First-principles data

[DFT (PBEsol)] Ta2Ru2PtCo3 [C2/m]: volume = 13 Å³ per atom
[rVV10] CuSiO3 [Pmma] (remark: not the ground state): volume = 12 Å³ per atom [experiment: CuSiO3 (R-3): volume 15.50 Å³/atom (diffraction)]
[r²SCAN+rVV10] PtIrAl2 [I-4m2]: volume = 14 Å³ per atom
[rSCAN] rock-salt ZrC, -1% axial strain in the [111] direction: volume = 13 Å³ per atom [experiment: unstrained ZrC (Fm-3m): volume 12.98 Å³/atom (298 K, diffraction)]
[PET-OMat-S (machine-learned potential)] ordered In0.2Ga0.8As0.4Sb0.6 [R3m], +0.75% axial strain in the [0001] direction: volume = 29 Å³ per atom
[DFT (PBEsol)] Ga2N [P63mc]: volume = 12 Å³ per atom
[optB88-vdW] Ba2PtAu [Amm2], at 1.5 GPa: volume = 30 Å³ per atom
[mBEEF] CuBa2O3 [Immm]: volume = 17 Å³ per atom